DFT results

rhombohedral bismuth telluride [R3̄m, rhombohedral] by r2SCAN+rVV10 -> net magnetization 0.0 μB per atom
CaMnO(SeO₃) [P2₁2₁2₁, orthorhombic] by r2SCAN+U -> highest magnetic moment on any atom 3.99 Bohr magnetons, net magnetization 0.00 T, energy gain of the FM state over the most stable alternative spin configuration -37 meV per magnetic atom
Bi₂WTe₅ [P1̄, triclinic] by r2SCAN+rVV10 -> volume 32 A^3/atom
Sr₂NiIrO₆ [C2/m, monoclinic] by r2SCAN+U -> highest magnetic moment on any atom 1.69 Bohr magnetons, net magnetization 0.00 T, energy gain of the FM state over the most stable alternative spin configuration -12 meV per magnetic atom
Cu₂O₃ (copper(III) oxide) [Fdd2, orthorhombic] by DFT-r2SCAN -> volume 10 A^3/atom
TaMo₄C [P2₁3, cubic] by DFT-r2SCAN -> net magnetization 0.0 μB per atom
Y₂Pt₂Te₅ [C2/m, monoclinic] by r2SCAN+rVV10 -> ΔH_f -1.1 eV atom⁻¹
PtAuO₄ [R3̄m, rhombohedral] by DFT-r2SCAN -> ΔH_f -0.3 eV atom⁻¹
V₄NiGa₃ [P4̄m2, tetragonal] by DFT-r2SCAN -> ΔH_f -0.3 eV atom⁻¹
ZnAl₃O₅ [P3, trigonal] by DFT-r2SCAN -> crystallographic density D_x 4.55 g/cm³, energy relative to the most stable decomposition products 96 meV per atom, energy of cohesion 5.81 eV atom⁻¹, N(E_F) 0.02 per eV per atom
rock-salt ThN [Fm-3m] by DFT (LDA) -> ΔH_f -1.9 eV atom⁻¹ [experiment: formation enthalpy -391.2 kJ/mol (298.15 K, National Bureau of Standards selected value)]
Ni₂SeS [Pmmn, orthorhombic] by r2SCAN+rVV10 -> volume 15 A^3/atom